DFT results

Formula & Space group & System & experiment & Method & Remark & Volume [Å^3/atom] \\
\hline
GaB$_{2}$P$_{3}$ & P3m1 & at p = 16 GPa & - & DFT (LDA) & - & 12.4 \\
TaMo$_{3}$ & Immm & - & - & DFT-PBEsol & - & 15.8 \\
GaAl4PSb4 & R3m & - & - & MS-PBEl & - & 27.9 \\
LiCuInGaTe$_{4}$ & I$\bar{4}$ & - & - & DFT-r2SCAN & - & 30.0 \\
Heusler NbCo$_{2}$Al & Fm$\bar{3}$m & under biaxial strain of +1.6% in the (001) plane & - & BEEF-vdW & - & 13.5 \\
Sc$_{2}$Ni$_{2}$GeSi & P$\bar{6}$m2 & - & - & PBEsol+U & - & 14.8 \\
tetragonal scheelite BiVO$_{4}$ & I4$_{1}$/a & under biaxial strain of +2% in the (001) plane & unstrained BiVO4 (Pbcn): volume = 13.44 Å³/atom (diffraction) & r2SCAN+D3(BJ)-ATM & - & 12.8 \\
Pb$_{3}$MgS$_{2}$Se$_{2}$ & R$\bar{3}$m & - & - & MACE-MPA-0 (machine-learned potential) & - & 26.2 \\
Ni$_{3}$Pd & I4/mmm & - & - & EAM (force field) & - & 12.0 \\
PbGe$_{8}$Si$_{3}$ & P3m1 & - & - & DFT-PBEsol & - & 23.3 \\
MgRuGa & Pmmm & - & - & r2SCAN-L & - & 18.2 \\
InGa$_{3}$As$_{2}$Sb$_{2}$ & R3m & under biaxial strain of -3% in the (11$\bar{2}$0) plane & - & DFT-r2SCAN & - & 26.2 \\
Mo4C3 & R3m & - & - & PET-OMat-S (machine-learned potential) & - & 11.3 \\
TaWSe3Te & P3m1 & - & - & HSE06+D3(BJ) & - & 20.7 \\
BaAgZn$_{2}$ & Fm$\bar{3}$m & - & - & DFT-r2SCAN & - & 24.2 \\
Mg$_{3}$SnO & Pm$\bar{3}$m & - & - & DFT-PBEsol & - & 16.4 \\
TiMoRu$_{6}$ & P4/mmm & - & - & PET-OMat-S (machine-learned potential) & - & 14.3 \\
BaAgO$_{2}$ & P4/mmm & - & - & DFT-HSE06 & - & 16.7 \\
defect stannite ZnGa$_{2}$Se$_{4}$ & I$\bar{4}$2m & - & - & DFT-r2SCAN & - & 24.0 \\
MnPdPt$_{2}$O$_{6}$ & Cmmm & - & - & DFT-PBEsol & not the ground state & 11.2 \\
ordered Ga$_{0.375}$Al$_{0.625}$As & R3m & - & - & PET-OMAD-S (machine-learned potential) & - & 22.8 \\
PdNb$_{2}$Te$_{6}$ & C2/m & - & - & vdW-DF3-opt2 & - & 26.9 \\
Hf$_{3}$SeS$_{5}$ & R3 & - & - & HSE06+D3(BJ) & - & 21.7 \\
Ca$_{6}$Ni$_{3}$Pd$_{2}$Rh & Immm & - & - & DFT-HSE06 & - & 20.7 \\